According to PET-OMAD-S+D3(BJ) (machine-learned potential), Cu<sub>3</sub>AgBr<sub>4</sub> (P-43m) has a mean atomic volume of 22.6 Å^3/atom.
According to DFT-PBEsol, an ultrathin sheet of GaSe has a mean 2D Young's modulus of 71.19 N/m.
According to PW91, TaNbVN<sub>3</sub> (P3m1) has an electronic DOS in a window of about ±0.2 eV centered on the Fermi energy of 0.114 states/eV per atom.
According to DFT (LDA), Na<sub>4</sub>NBr (P-6m2) (in the Na<sub>4</sub>NCl lattice) has a computed band gap of 0.00 eV.
At the DFT-PBE level, Na2TeO3 (Pma2) (+0.75% uniaxial strain along [100]) shows a computed lowest direct bandgap of 3.226 eV.
According to PBE+SOC, SrIn<sub>2</sub>Al<sub>2</sub> (Imm2) (remark: doubtful: it includes the strain energy of another functional's geometry) has a ΔE<sub>f</sub> of -0.24 eV/atom.
According to rSCAN, InAlO<sub>3</sub> (R3c) has a computed band gap of 3.08 eV.
At the DFT-PBEsol level, Sr2AgO6I (Fm-3m) shows a mean atomic volume of 14.1 Å^3/atom.
At the PW91 level, In<sub>2</sub>GaAlS<sub>6</sub> (R3) (R3 ordering, 12% unlike pairs) (remark: doubtful: it includes the strain energy of another functional's geometry) shows a total energy with respect to the R3 configuration with 75% unlike-atom pairs of 0.510 meV per atom.
At the GW (G0W0 from PBE) level, KBr (Fm-3m) (on the lattice of RbBr) shows a computed band gap of 6.90 eV. As measured, unstrained KBr (rock-salt, Fm-3m) has a band gap of 7.5 eV (approximate).
According to DFT-PBEsol, TaNbP<sub>2</sub>O<sub>10</sub> (Pm) has a computed band gap of 2.23 eV.
At the DFT-PBEsol level, an ultrathin sheet of HfSe<sub>2</sub> (in the HfS<sub>2</sub> lattice) shows an E<sub>vac</sub> − E<sub>F</sub> of 5.12 eV.
According to PBEsol+U, Co2CO (P-6m2) (on the lattice of Cr2CO) has a magnetization M of 0.89 Bohr magnetons per atom.
According to DFT (LDA), V<sub>2</sub>WMoS<sub>8</sub> (P-6m2) has an electronic DOS in a window of about ±0.4 eV centered on the Fermi energy of 0.389 states/eV per atom and a maximum local spin moment of 0.000 Bohr magnetons.
At the DFT-PBEsol level, LaCu5 (P6/mmm) (on the lattice of LaPd5) shows an average nearest-neighbor distance of 2.733 Å and a d<sub>avg</sub> (Cu site to first-shell neighbours) of 2.679 Å.
According to DFT-PBE, ordered In<sub>0.5</sub>Ga<sub>0.5</sub>P (P3m1) has a unit cell dimension a of 4.053 Å, a unit cell dimension c of 19.93 Å, a density ρ of 4.332 g cm⁻³ and an average nearest-neighbor distance of 2.449 Å.
According to DFT-PBE, Hg (P6/mmm) (remark: doubtful) has a mean atomic volume of 29.5 Å^3/atom. Measurements on Hg (P21/c) find a volume of 45.13 Å³/atom (diffraction).
At the PET-OMat-S (machine-learned potential) level, SnO2 (P6222) shows a mean atomic volume of 23.1 Å^3/atom. In experiments on SnO2 (P42/mnm), the volume is 11.91 Å³/atom (diffraction).
At the LDA (VWN) level, SnSSe (C2/m) (ε_[010] = -2.25%, uniaxial) shows a computed lowest direct bandgap of 0.842 eV.
According to DFT-PBEsol, CsPbBr<sub>2</sub>I (P4/mmm) (ε_[110] = -1.6%, uniaxial) has a strain averaged over the two transverse directions of 0.580 %.
At the LDA+SOC level, an ultrathin sheet of ordered ZrS<sub>1.5</sub>Se<sub>0.5</sub> shows an ionization potential of 6.84 eV.
At the DFT-r2SCAN level, rock-salt NaF (remark: doubtful: it includes the strain energy of another functional's geometry) shows a ΔE<sub>f</sub> of -2.93 eV/atom. As measured, it has a formation enthalpy of -575.4 kJ/mol (298 K, NIST-JANAF thermochemical tables).
At the DFT (LDA) level, PbBi<sub>2</sub>TiO<sub>6</sub> (R32) (at 6 gigapascals) shows a mean atomic volume of 14.7 Å^3/atom.
At the DFT-PBE level, bütschliite K<sub>2</sub>CaC<sub>2</sub>O<sub>6</sub> shows a mean atomic volume of 14.4 Å^3/atom. In experiments on it, the volume is 13.83 Å³/atom (diffraction).
According to WC, MgCdTe2 (P3m1) has a mean atomic volume of 34.2 Å^3/atom.
According to HSE06@PBE, CsKSiF<sub>6</sub> (F-43m) (ε_[110] = -0.75%, uniaxial) has a computed band gap of 9.42 eV.
According to PET-MAD-S 1.6 (machine-learned potential), TlIn (Fd-3m) has a mean atomic volume of 28.3 Å^3/atom.
At the DFT (LDA) level, GeSb<sub>2</sub>Te<sub>4</sub> (R3m) shows a ΔE<sub>f</sub> of -0.10 eV/atom. In the lab, GeSb2Te4 (phase not stated) shows a formation enthalpy of -92 kJ/mol.
At the DFT-PBEsol level, Li<sub>2</sub>NiTiS<sub>4</sub> (P2/m) (ε_[001] = +1%, uniaxial) shows a magnetization M of 0.04 Bohr magnetons per atom.
At the DFT-PBE level, a sheet of TaS2 (-2.4% biaxial strain in its plane) (remark: without LO-TO splitting) shows a highest optical phonon frequency at Γ of 394 1/cm.
At the DFT-r2SCAN level, Nb<sub>2</sub>SnO<sub>6</sub> (P-3m1) (at 2 gigapascals) shows a mean atomic volume of 11.3 Å^3/atom. In the lab, Nb2SnO6 (C2/c) at ambient pressure shows a volume of 12.87 Å³/atom (diffraction).
According to DFT-PBE, Ni6GaSn (P-6m2) (remark: doubtful) has an electronic DOS in a window of about ±0.2 eV centered on the Fermi energy of 0.836 states/eV per atom.